DFT results

In1 Sb1 (P63mc), with the lattice vectors of GaSb; DFT (r2SCAN) (remark: without LO-TO splitting); highest phonon wavenumber at q = 0 (without LO–TO splitting): 227 1/cm [experiment: unstrained In1 Sb1 (zincblende, F-43m): highest zone-centre phonon = 179.6 cm⁻¹ (300 K, polarized micro-Raman)]
N4 Pb1 Si2 (P21/m); PET-OMAD-S (machine-learned potential) (remark: without LO-TO splitting); highest phonon wavenumber at q = 0 (without LO–TO splitting): 994 1/cm
Ir2NiSi6 (I4/mmm); PET-OMat-S (machine-learned potential) (remark: without LO-TO splitting); highest phonon wavenumber at q = 0 (without LO–TO splitting): 378 1/cm
Li2MgGa (P63/mmc); PET-MAD-S 1.6 (machine-learned potential) (remark: without LO-TO splitting); highest phonon wavenumber at q = 0 (without LO–TO splitting): 374 1/cm
CoPtAl2 (P4/mmm); PET-OMat-S (machine-learned potential) (remark: without LO-TO splitting); highest phonon wavenumber at q = 0 (without LO–TO splitting): 406 1/cm
Ba2ZrTiO6 (Fm-3m); DFT (PBEsol) (remark: without LO-TO splitting); highest phonon wavenumber at q = 0 (without LO–TO splitting): 778 1/cm
Al3 In1 N4 (P3m1); DFT (PBE) (remark: without LO-TO splitting); highest phonon wavenumber at q = 0 (without LO–TO splitting): 793 1/cm
Al3 Ga2 N7 Sc2 (Cm); PET-OMAD-S (machine-learned potential) (remark: without LO-TO splitting); highest phonon wavenumber at q = 0 (without LO–TO splitting): 717 1/cm